Calculated properties

| Formula | Symmetry | Case | Functional | Largest eigenvalue of the κ_l tensor at 300 K (Peierls–Boltzmann equation, DFT-PBEsol) [W/m·K] | κ_l,avg (300 K, isotopically pure, BTE, PBEsol) [W/m·K] | PBEsol-BTE ratio of four-phonon to total scattering for heat-transporting modes at T = 300 K [%] | PBEsol BTE phonon MFP at 50% thermal conductivity accumulation at 300 K [nm] | Phonon thermal conductivity in the a direction at 300 K from the BTE with PBEsol force constants [W/m·K] | PBEsol phonon thermal conductivity in the b direction at 300 K from Boltzmann transport theory [W/m·K] | experiment |
|---|---|---|---|---|---|---|---|---|---|---|
| defect chalcopyrite In2ZnTe4 | - | temperature: 300 | PBEsol | 2.78 | 2.72 | 11.0 | 47.2 | 2.78 | 2.78 | thermal conductivity = 2.1 W/(m K) (300 K) |
| monoclinic ZnMg4O5 | C2/m | temperature: 300 | PBEsol | 18.33 | 14.62 | 9.2 | 43.1 | 13.74 | 18.33 | - |